With LDA (VWN), we obtain for B19 TiAu a density of states N(E) averaged over approximately E_F ± 0.2 eV of 1.270 states/eV per atom and a Fermi velocity averaged over the Fermi surface of 2.585 10⁵ m/s. With r²SCAN, we obtain for Ca2HfS2Se2 (space group I4/mmm, #139) an average volume per atom of 25 A^3/atom. In experiments on Ga0.5In0.5As (alloy, F-43m), the band gap is 0.72 eV (polycrystal, 300 K, direct, n = 5e16 to 2.5e18 cm-3, photoconductivity). With vdW-DF2, we obtain for InGaAs2 (space group P3m1, #156) (on the lattice of InGaSb2) a calculated electronic band gap of 0.0 eV. Calculations on SbAs7O12 (space group P1, #1) with r2SCAN+D3(BJ) yield an effective mass of electrons of 1.43 m_0. Calculations on KLaHf2O6 (space group Amm2, #38) with HSE06@PBE yield a calculated minimum direct band gap of 5.738 eV. Calculations on ScIn2Ga2N5 (space group R3m, #160) with r²SCAN yield an effective mass of electrons of 0.17 m_0. When Xe (Fm-3m) is measured, the band gap is 9.3 eV (exciton series limit in absorption and reflection). With LDA, we obtain for fcc xenon a calculated minimum direct band gap of 5.842 eV. Calculations on InAlWO6 (space group P-31c, #163) (+2.4% biaxial strain in the (11-20) plane) with PBEsol yield an average volume per atom of 11 A^3/atom. With MACE-MPA-0 (machine-learned potential), we obtain for YOs3B2 (space group P6/mmm, #191) a G_Hill of 85.27 GPa, an E_VRH of 227.5 GPa, an elastic stiffness c11 of 316.6 GPa, an elastic stiffness c12 of 207.0 GPa, an elastic stiffness c13 of 154.9 GPa and an elastic stiffness c33 of 387.0 GPa. Calculations on Ag2CdGeS4 (space group Pmn21) with r²SCAN yield a ΔE_f of -0.4 eV atom⁻¹. Calculations on oxygen difluoride (space group Pnma, #62) (at 8 GPa) with LDA yield an effective mass of electrons of 1.48 m_0. With PBEsol, we obtain for BaAl2Zr2O8 (space group P-3, #147) a hole conductivity effective mass (directional harmonic mean) of 4.364 m_0, a G_Hill of 22.59 GPa, an E_VRH of 61.32 GPa, an elastic stiffness c11 of 111.7 GPa and an elastic stiffness c12 of 58.78 GPa.